DFT results

Compound	Symmetry	Case	Theory	Remark	Computed band gap Eg [eV]	measured
CsBi4Te6	C2/m, #12	geometry from r2SCAN plus rVV10 nonlocal correlation	r2SCANh	-	0.86	band gap = 0.1 eV (powder, 295 K, infrared diffuse reflectance)
La3LuSe6	Pnnm, #58	-	PBE0	-	1.72	band gap = 1.26 eV (powder, diffuse reflectance)
Na2ZnGe2S6	Cc, #9	r²SCAN-relaxed geometry	evGW0	-	4.43	band gap = 3.25 eV
TlTaS3	Pnma, #62	r²SCAN-relaxed geometry	G0W0 from r2SCAN	-	1.31	optical gap = 0.78 eV (at an unstated temperature)
Na7Co2O6	C2/c, #15	r²SCAN-relaxed geometry	DFT-HSE06	-	1.00	-
Sb5O7I	P21/c, #14	geometry from r2SCAN plus rVV10 nonlocal correlation	DFT-HSE06	-	3.55	optical gap = 3.3 eV (2MC, single crystal, 298 K, optical absorption edge)
spinel CdFe2O4	-	-	PBE0	-	4.17	band gap = 2.3 eV (n-type)
Dy2O3	Ia-3, #206	-	optB86b-vdW	4f levels left out	3.94	band gap = 4.9 eV